Simulation summary

| formula | symmetry | case | method | result | expt. |
|---|---|---|---|---|---|
| η-AuSn4 | Ccce, No. 68 | uniaxial [001] strain of -0.8% | DFT (r2SCAN) | volume 25.4 Å³/atom | unstrained AuSn4 (Aea2): volume 24.84 Å³/atom (diffraction) |
| Li2H4O2BrI | Pmm2, No. 25 | [001] axis strained by +1%, remaining dimensions unchanged | evGW@r2SCAN | calculated minimum direct band gap 7.155 eV | - |